Simulation summary

Q: What does r2SCAN+U+rVV10 give for Ti2V4O9 (P-3c1)?
A: The modulus of rigidity is 96 GPa and the Young's modulus E is 251 GPa.

Q: What does r2SCAN meta-GGA give for a dilute As solute in MnP-type PdSi (Pnma)?
A: The As solution enthalpy is 0.66 eV, the solution enthalpy ΔH_sol of As at the solid solubility limit is 0.91 eV, the ΔV_rel(As) is 3.7 Å3 and the ΔH_sol(saturation) − ΔH_sol(elemental reference) is 0.25 eV.

Task: estimate the HSEsol result for In4S2Se3 (P21/m).
Answer: average volume per atom 26 Å³/atom

Task: estimate the r2SCAN+rVV10 result for the (100) surface of lead tin telluride Pb3SnTe4 (Pm-3m) (atoms: as cut).
Answer: ionisation potential from a semi-local functional 3.96 eV and E_vac − E_CBM (semilocal DFT) 3.76 eV

Q: What does r2SCAN meta-GGA give for ordered Cd0.125Zn0.875Se (F-43m)?
A: The density is 5.32 g cm⁻³, the E_hull (compound itself excluded from the hull) is 12 meV atom⁻¹ and the cohesive energy of the solid is 2.80 eV atom⁻¹.

Task: estimate the an estimate of Ce³⁺'s light (PBEsol ΔSCF and a learned potential's force constants, scaled to measurement) result for La2O4 (C2/m).
Answer: estimated Ce³⁺ 5d→4f emission energy 2.77 eV

Q: What does r2SCAN meta-GGA give for BN4Zr5 (C2/m)?
A: The density is 6.92 g cm⁻³, the E_hull (compound itself excluded from the hull) is 33 meV atom⁻¹, the cohesive energy of the solid is 7.09 eV atom⁻¹ and the density of states at the Fermi level is 0.25 per eV per atom.

Q: What does r2SCAN+rVV10 give for the tantalum sulfide Ta7S12 (C2/m)?
A: The modulus of rigidity is 38 GPa and the Young's modulus E is 97 GPa.

Q: What does r2SCAN meta-GGA give for B4O7Sr (Pmn21)?
A: The self-trapped hole (STH) level above Ev is 2.49 eV and the STH binding energy is 1.018 eV.

Q: What does r2SCAN meta-GGA give for Ba2ThS4 (I-42d)?
A: The density is 5.63 g cm⁻³, the E_hull (compound itself excluded from the hull) is 81 meV atom⁻¹ and the cohesive energy of the solid is 5.45 eV atom⁻¹.

Q: What does r2SCAN meta-GGA give for the (-211) surface of Bi3Cu4O32ScW8 (P-1)?
A: The surface formation energy is 0.5 J/m2.

Q: What does HSE06 hybrid DFT give for X2-Sc2SiO5 (C2/c)?
A: The computed Eg (direct) is 6.45 eV.

Q: What does r2SCAN meta-GGA give for the iron boride Fe5B2 (Cmmm)?
A: The formation energy from the elements is -0.2 eV atom⁻¹.

Q: What does r2SCAN+rVV10 give for the (110) surface of C6H8N4S (C2/c)?
A: The surface formation energy is 0.1 J/m2.

Q: What does r2SCAN+rVV10 give for I2LuO2Sc (C2/m)?
A: The computed band gap Eg is 2.7 eV.

Task: estimate the the RPA on parting layers (on PBEsol's orbitals, with r2SCAN+rVV10's spacing and relaxation) result for AsO4P (Pnma).
Answer: E_exf (RPA) 48.8 meV Å⁻²

Q: What does r2SCAN meta-GGA give for the (100) surface of Cu2CdGeTe2Se2 (C2) (remark: may be polar)?
A: The surface formation energy is 0.6 J/m2.

Q: What does r2SCAN meta-GGA give for Al2SiTe (C2/m)?
A: The total magnetic moment per atom is 0.0 μ_B/atom.

Q: What does r2SCAN meta-GGA give for the calcium ruthenium oxide Ca2Ru3O8 (C2/m)?
A: The modulus of rigidity is 47 GPa and the Young's modulus E is 128 GPa.

Task: estimate the r2SCAN meta-GGA result for the (201) surface of L10 CdPt.
Answer: surface formation energy 1.3 J/m2

Task: estimate the G₀W₀@r2SCAN (with r2SCAN's spin-orbit coupling added) result for Ag2KS4Sb (I-42m).
Answer: computed Eg^dir (G0W0+SOC) 2.31 eV and computed difference between the direct and fundamental band gaps (G0W0+SOC) 0.94 eV

Task: estimate the r2SCAN+rVV10 result for the (103) surface of intermetallic LaMg5Ga2 (Immm).
Answer: work function φ 4.0 eV

Task: estimate the r2SCAN+rVV10 result for YMg4Pd (Pmma).
Answer: density 3.64 g cm⁻³, E_hull (compound itself excluded from the hull) 21 meV atom⁻¹, cohesive energy of the solid 3.00 eV atom⁻¹ and density of states at the Fermi level 0.51 per eV per atom

Q: What does r2SCAN+rVV10 give for orthorhombic perovskite O3ScSm (remark: 4f moments left out)?
A: The total magnetic moment per atom is 0.0 μ_B/atom.

Q: What does r2SCAN meta-GGA give for B19 MoRh?
A: The minimum anti-site pair energy is 0.90 eV.

Q: What does r2SCAN meta-GGA give for intermetallic SrCa2Cu2 (Cmc21)?
A: The bulk modulus B is 24 GPa.

Q: What does GGA-PBEsol give for the (211) surface of L12 GeNi3 (spin-restricted)?
A: The work function φ is 4.8 eV.

Experimentally, Si2Ti (Fddd) has a work function of 4 eV.
Task: estimate the GGA-PBEsol result for the (10-10) surface of hexagonal C40 Si2Ti.
Answer: work function φ 3.8 eV

Task: estimate the r2SCAN meta-GGA result for a neutral vacant N site in ordered Sc0.125Al0.875N (Cm).
Answer: total magnetic moment change ΔM upon vacancy formation 1 Bohr magnetons

Q: What does r2SCAN+rVV10 give for B at an interstitial site in Hg2MgSSe2 (Cmc21) (remark: with one Hg atom pushed out of its site)?
A: The volume occupied by a single inserted B atom is -1.2 Å3.

Task: estimate the r2SCAN+U result for the titanium tungsten oxide TiWO4 (P2/m).
Answer: total magnetic moment per atom 0.0 μ_B/atom

Q: What does HSE06 hybrid DFT give for K3Rb3S4Se2 (P-62m)?
A: The computed band gap Eg is 2.0 eV.